DFT results

crystal & symmetry & system & theory & remark & result & experiment \\
\hline
zinc-blende SiGe & F-43m & +3.6% biaxial strain in the (111) plane & r²SCAN & without LO-TO splitting & highest phonon wavenumber at q = 0 (without LO–TO splitting) 406 cm⁻¹ & Si0.5Ge0.5 (diamond-type random alloy, Fd-3m): highest zone-centre phonon 490 cm⁻¹ (film, 300 K, Raman scattering) \\
ScInN2 & Pmn21 & - & LDA & - & m_h* (harmonic average over directions) 1.099 m0 & - \\
Ru2AgCu5 & P4/mmm & - & r²SCAN & - & mass per unit volume 10.14 g cm⁻³; mean nearest-neighbour (NN) spacing 2.538 angstrom; lattice parameter a 4.451 angstrom; unit-cell parameter c 5.190 angstrom; average nearest-neighbor distance at the 12-coordinate Ru site 2.675 angstrom & - \\
Cd3Sc3As3SeS2 & Cm & - & LDA & - & atomic volume 26 Å^3/atom & - \\